Simulation summary

BaHgSe [P63/mmc] / DD-r2SCANH with spin-orbit coupling / bandgap difference (lowest direct − fundamental, DD-r2SCANH) 0.00 eV
ordered HgTe0.5S0.5 [R3m] / r2SCAN+rVV10 / computed bandgap 0.00 eV
CdHg2S4Zn(010) [P2] / r2SCAN / surface energy σ 0.20 J/m^2
B4Ni3 [Immm] / PBEsol / crystallographic density Dx 6.74 g/cc / energy relative to competing phases 154 meV atom⁻¹ / density of states at the Fermi level 0.42 per eV per atom
Ca2O3Sc [Immm] / r2SCAN / volume per atom 12.6 Å3/atom
CuITe2 [P2_1/c] / r2SCAN+D4 / crystallographic density Dx 5.80 g/cc / energy relative to competing phases -25 meV atom⁻¹
Ba3O12PbSn4 [R3m] / r2SCAN / crystallographic density Dx 7.62 g/cc / energy relative to competing phases 22 meV atom⁻¹ / cohesive energy 5.04 eV/atom
CaO9Si4 [P2_1/c] / HSE06 / computed smallest direct band-gap energy Eg,dir 6.62 eV
Ca7Cd2S6Se3 [P-3m1] / an optimally tuned hybrid (PBE-based, with a spin-orbit correction) / computed lowest direct band gap minus fundamental band gap from the optimally tuned hybrid 0.36 eV
BiInO3 [R-3] / r2SCAN+rVV10 / net magnetic moment μ 0.00 Bohr magnetons per atom
β-BH4Na [P4_2/nmc] / HSE06 / computed bandgap 7.59 eV
B2GeW5 [I4/mcm] / r2SCAN / net magnetic moment μ 0.00 Bohr magnetons per atom
Nb5Te2Br8 [C2/m] / r2SCAN+D4 / E_form -0.95 eV/atom
B4CaMo [Pbam] / r2SCAN / E_form -0.40 eV/atom
AlLiMgP2 [P2_1/c] / r2SCAN / crystallographic density Dx 2.12 g/cc / energy relative to competing phases 61 meV atom⁻¹ / cohesive energy 3.51 eV/atom
ordered GaSb0.2As0.8 [Cmc2_1] / r2SCAN / E_form -0.38 eV/atom
MnPaSi [Pnma] / r2SCAN / E_form -0.47 eV/atom
BNiRh2Y(111) [P4/mmm] / RPBE / non-dissociative N2 adsorption energy with the RPBE functional -0.60 eV
AlInO3(0001) [R-3], slab: large / the study of adsorption in HSE06+D4 (starting from r2SCAN's structures) / OH adsorption energy (HSE06+D4) 1.74 eV
MnV2Se3 [P63/mmc] / HSE06 / computed smallest direct band-gap energy Eg,dir 2.67 eV / computed Eg (with SOC) 2.63 eV
C7La [C2/m] / r2SCAN+D4 / bulk modulus K 136 GPa
ordered TiGe0.5Si1.5(001) [Pmma], sites: 1 / RPA, on RPBE's structures / ΔE_H* (RPA) 0.10 eV / RPA adsorption energy of CO -0.55 eV / RPA relative adsorption energy Ead(H) − Ead(CO) 0.66 eV
Ca2NaTe4Y [P2/m] / r2SCAN+rVV10 / shear modulus 26 GPa / Young's modulus of elasticity 65 GPa
BeReON2H [Pm] / r2SCAN+rVV10 / shear modulus 96 GPa / Young's modulus of elasticity 246 GPa
AlCs4In3P8Si2 [P2_12_12] / r2SCAN+rVV10 / shear modulus 21 GPa / Young's modulus of elasticity 52 GPa
ZrTaRu2 [P4/mmm], (100) surface / r2SCAN / surface energy σ 1.99 J/m^2
Li5Si2 [R-3m], (01-12) surface / r2SCAN+rVV10 / electron work function 2.36 eV
ClNaO5TiY2 [P4/nmm] / a learned potential, on slabs that it relaxed and DFT didn't / mean surface energy γ of the equilibrium morphology (slabs relaxed by ML force field, not by DFT) 0.48 J/m^2 / Wulff area fraction of the main facet family from slabs relaxed with a machine-learning potential but not with DFT 65 % / equilibrium morphology flatness from MLFF-optimised slabs without DFT re-optimisation 4.48 / elongation of the Wulff construction from slabs optimized with a machine learning interatomic potential but not with DFT 1 / equilibrium morphology sphericity (slabs optimised by ML potential, not by DFT) 0.64
In2N [P63mc] / r2SCAN+rVV10 / E_form 0.16 eV/atom
BaSe3 [P-421m] / HSE06 / computed smallest direct band-gap energy Eg,dir 1.99 eV [lab value: smallest direct gap 1.7 eV (powder, optical absorption edge)]
CaMgNbO6Y [P2_1], interstitial Cl / the study of a defect (r2SCAN, against HSE06's band edges) / defect formation energy (DFE) with EF at the center of the band gap, under defect-favoring growth conditions 5.19 eV / mid-gap formation enthalpy ΔHf of the Cl interstitial (Δμ_Cl = 0 relative to the element) 3.88 eV
HfPbS3 [Pnma] / r2SCAN / shear modulus 21 GPa / Young's modulus of elasticity 51 GPa